DFT results

rhombohedral PtCoO₂ in R-3m, no. 166 by r2SCAN -> V/N 10.3 Å³/atom
tetragonal Ru₂NiAl₃ in P4/mmm, no. 123 by PBEsol -> V/N 12.8 Å³/atom
V4SeTe7 in P3m1 by r2SCAN+rVV10 -> V/N 25.5 Å³/atom
monoclinic tantalum diarsenide in C2/m, no. 12 by r2SCAN -> V/N 18.1 Å³/atom
trigonal Sn₆Ge₅Si₅ in P3m1, no. 156 by r2SCAN -> V/N 26.2 Å³/atom
orthorhombic Mg₃STe₂ in Imm2, no. 44 by r2SCAN -> V/N 29.5 Å³/atom
tetragonal NaLiInGaS₄ in I-4, no. 82 by PBEsol -> V/N 23.3 Å³/atom
Be2SnPbAs4 in I-4, at 2 GPa by HSE06 -> V/N 21.9 Å³/atom
rhombohedral Cs₄RbCuSb₂ in R-3m, no. 166 by PET-MAD-S 1.6 (machine-learned potential) -> V/N 43.4 Å³/atom
tetragonal Ti₆CoAu in I4/mmm, no. 139 by PBEsol -> V/N 15.5 Å³/atom
zircon gadolinium orthovanadate by PBEsol -> V/N 13.6 Å³/atom; vs experimental value: volume 13.63 Å³/atom (diffraction)
rhombohedral InGa₄PAs₄ in R3m, no. 160, external pressure of 4 GPa by PET-OMAD-S (machine-learned potential) -> V/N 22.0 Å³/atom
K4AuI2Cl in Imma by r2SCAN -> V/N 39.2 Å³/atom
cubic Hf₆ScGaN in F-43m, no. 216 by r2SCAN -> V/N 19.2 Å³/atom
orthorhombic nickel(II) selenite in Pnma, no. 62 by MACE-MPA-0 (machine-learned potential) (remark: not the ground state) -> V/N 11.5 Å³/atom
Ge2SiN4 in I-42d, -2% uniaxial strain along [001] by HSE06 -> V/N 10.5 Å³/atom